When MgBeSe₂ (No. 115) is calculated with PET-OMAD-S (machine-learned potential), the Debye characteristic temperature from elastic data is 312.3 K. When ScFeGa5 (P4/mmm) is calculated with r2SCAN+rVV10, the volume is 15.7 Å³/atom. When YMoN₃ (No. 40) (-0.75% biaxial strain parallel to (010)) is calculated with MN15, the calculated Eg (direct) is 4.143 eV. When Ti4RuPd (P4/mmm) (-3% biaxial strain in the (001) plane, other dimensions held) is calculated with PET-MAD-S 1.6 (machine-learned potential), the lowest Γ-point phonon frequency excluding acoustic modes (imaginary reported as negative) is 107.5 cm-1. We ran PBEsol+DMFT on monoclinic indium orthoniobate and found that its calculated bandgap energy is 4.65 eV. When CaAu2In (P4/mmm) is calculated with HSE06 hybrid DFT (remark: without LO-TO splitting), the top zone-centre optical mode is 197 cm-1. We ran PET-OMat-S (machine-learned potential) on Al2CS (I-42d) and found that its C44 is 95.70 GPa, its polycrystalline Poisson's ratio ν (Hill average) is 0.246, its speed of sound (longitudinal, polycrystalline) is 8.768 km s⁻¹, its isotropic aggregate VS is 5.089 km s⁻¹ and its Debye characteristic temperature from elastic data is 674.6 K. Experimentally, Pt3Ge2 (Pnma) has a volume of 15.83 Å³/atom (diffraction). We ran DFT (PBEsol) on Pt₃Ge₂ (No. 63) and found that its volume is 16.0 Å³/atom.